Computed values

formula & space group & case & functional & remark & result & experimental value \\
\hline
Cs$_3$PS$_3$ & R3m, No. 160 & - & evGW0@r2SCAN & - & calculated E$_g$^dir 4.411 eV & - \\
AlIn$_5$P$_6$ & P$\bar{3}$1m, No. 162 & - & PBEsol & doubtful: the cell and its end members may not have kept one structure & energy of mixing ΔE$_{mix}$ (reference states: AlP and InP, both in space group P63/mmc) 28.73 meV atom⁻¹ & - \\
Sc$_6$N$_3$SO$_2$ & C2/m, No. 12 & - & GAM & - & formation energy from the elements -1.7 eV/atom & - \\
IrRhZnAl & F$\bar{4}$3m, No. 216 & -2.4% biaxial strain in the (110) plane & HSE06 & - & volume 13 A^3/atom & - \\
KIrS$_2$ & R3m, No. 160 & - & PET-OMAD-S (machine-learned potential) & - & formation energy from the elements -0.8 eV/atom & - \\
CaMg$_3$Se$_4$ & Pm$\bar{3}$m, No. 221 & - & PBEsol & - & conduction-band effective mass 0.28 m₀ & - \\
Nb$_5$Sn & Cmmm, No. 65 & - & PBEsol & - & bulk elastic modulus 175 GPa & - \\
K3TaSeTe3 & R3m & - & r2SCAN & - & hole eff. mass (directional harmonic avg.) 0.714 m₀ & - \\
TiNbSi$_2$ & Pmc2$_1$, No. 26 & - & PBEsol & - & formation energy from the elements -0.8 eV/atom & - \\
MgTl$_2$Se$_4$ & P$\bar{4}$2m, No. 111 & on the lattice of MgIn2Se4 & HSE06 & - & calculated electronic band gap 1.1 eV & - \\
Ba4SiGeO4Se4 & Pm & - & MACE-MPA-0 (machine-learned potential) & - & formation energy from the elements -2.1 eV/atom & - \\
B$_4$PAs$_2$Sb & Pmm2, No. 25 & - & GFN1-xTB (tight binding) & - & lowest q = 0 optical phonon frequency ν$_{opt}$ (minus sign if imaginary) 116.9 cm^-1 & - \\
SrLaPt$_4$ & C2/m, No. 12 & - & r2SCAN & - & a-axis lattice constant 8.867 Å; b lattice parameter 8.319 Å; unit-cell parameter c 4.349 Å; ρ$_{calc}$ 11.96 g/cm³; average nearest-neighbor distance 2.781 Å; average nearest-neighbor distance around Sr (CN = 12) 3.292 Å & - \\
rock salt BaO & Fm$\bar{3}$m, No. 225 & -1% biaxial strain in the (001) plane & TASK & - & calculated electronic band gap 3.2 eV & unstrained BaO (rocksalt, Fm-3m): band gap 4.0 eV \\
PbCd$_3$Se$_2$S$_2$ & C2, No. 5 & - & PBEsol & without LO-TO splitting & maximum zone-center phonon frequency (no LO-TO splitting) 284 cm^-1 & - \\
Cu$_3$Al & Immm, No. 71 & on the lattice of Au3Al & HISS & - & calculated electronic band gap 0.0 eV & - \\
BaSb & C2/m, No. 12 & - & PBEsol & - & formation energy from the elements -1.0 eV/atom & - \\
Na$_2$SiSeO$_6$ & R3, No. 146 & +0.75% biaxial strain in the (11-20) plane & HSE06 & - & calculated electronic band gap 5.0 eV & - \\
B4N2PAs & P3m1 & +0.75% shear strain between [11-20] and [0001] & GFN1-xTB (tight binding) & - & calculated electronic band gap 0.3 eV & - \\
Rb$_2$AsPSe$_6$ & Imm2, No. 44 & - & r2SCAN & - & conduction-band effective mass 0.38 m₀ & - \\
In$_2$CoNiSb$_2$ & R3m, No. 160 & +1% biaxial strain in the (10-10) plane & PBEsol & - & lowest q = 0 optical phonon frequency ν$_{opt}$ (minus sign if imaginary) 74.88 cm^-1 & - \\
chalcopyrite ZnSiN$_2$ & - & - & BEEF-vdW & - & conduction-band effective mass 0.32 m₀ & - \\
HfSeTe & P3m1, No. 156 & - & LDA & - & DOS within ~0.2 eV of E$_F$ 0.266 states/eV per atom & - \\
InAl3N3As & Pm & - & LDA & - & DOS within ~0.2 eV of E$_F$ 0.072 states/eV per atom & - \\
alpha-V$_2$O$_5$ & Pmmn, No. 59 & +3% uniaxial strain along [010] & MACE-MPA-0 (machine-learned potential) & doubtful: it relaxed to a cell whose proportions differ from the given one's by over 8% & lowest q = 0 optical phonon frequency ν$_{opt}$ (minus sign if imaginary) 63.04 cm^-1 & - \\
LaAu$_2$Si$_2$ & I4/mmm, No. 139 & - & SOGGA & - & DOS within ~0.2 eV of E$_F$ 0.377 states/eV per atom & - \\
TiRh$_2$Al$_3$ & P4/mmm, No. 123 & -0.75% biaxial strain in the (001) plane & AM05 & - & calculated electronic band gap 0.0 eV & - \\
WMo3Te8 & Imm2 & - & rVV10 & - & bulk elastic modulus 40 GPa & - \\
GaAsO$_4$ & Cmmm, No. 65 & - & r2SCAN & doubtful: two programs disagree under PBEsol & calculated E$_g$^dir 1.466 eV & - \\
SrP & C2/m, No. 12 & - & HISS & - & volume 32 A^3/atom & SrP (P-62m): volume 28.14 Å³/atom (diffraction) \\
InAl$_2$GaPSb$_3$ & Cm, No. 8 & - & r2SCAN & - & conduction-band effective mass 0.16 m₀ & - \\
Nb2FePtSn2 & I-42d & +3% biaxial strain in the (100) plane, other dimensions held & r2SCAN & - & calculated electronic band gap 0.7 eV & - \\